Simulation summary

[DFT-HSE06] InFeF6 in No. 2: theoretical E_gap = 5.11 eV
[SOGGA] Cu2HgSiSTe2Se in No. 8: theoretical E_gap = 0.00 eV
[DFT-HSE06] LaAlPAs in No. 115, using the InAlPAs cell parameters: theoretical E_gap = 0.00 eV
[r²SCAN+SOC] Ca3PBrI2 in No. 6: theoretical E_gap = 2.50 eV
[DFT-r2SCAN] wurtzite MgSe in No. 186: theoretical E_gap = 3.36 eV; vs expt.: MgSe (zinc blende, F-43m): band gap 4.05 eV (300 K)
[DFT-PBEsol] VW3CN3 in No. 156: theoretical E_gap = 0.00 eV
[RS-DDH] Si2SeS3 in No. 5: theoretical E_gap = 4.15 eV
[PBEsol+D3(BJ)] CuSbSe2 in No. 62, using the CuSbS2 cell parameters: theoretical E_gap = 0.33 eV; vs expt.: CuSbSe2 (Pnma): optical gap 1.04 eV (taken as an indirect gap, at an unstated temperature, by diffuse reflectance, on a powder)
[DFT-HSE06] SnGeO2 in No. 4: theoretical E_gap = 2.68 eV
[GW (G₀W₀@PBEsol)] MnAl3 in Pm-3m, at 12 GPa: theoretical E_gap = 0.00 eV; vs expt.: MnAl3 (phase not stated) at ambient pressure: band gap 0 eV (metallic, no gap)
[DFT-r2SCAN] Ba2TaNbO7 in No. 8: theoretical E_gap = 4.76 eV
[DFT-HSE06] Ta3Nb4 in I4/mmm, -2.4% biaxial strain in the (001) plane: theoretical E_gap = 0.00 eV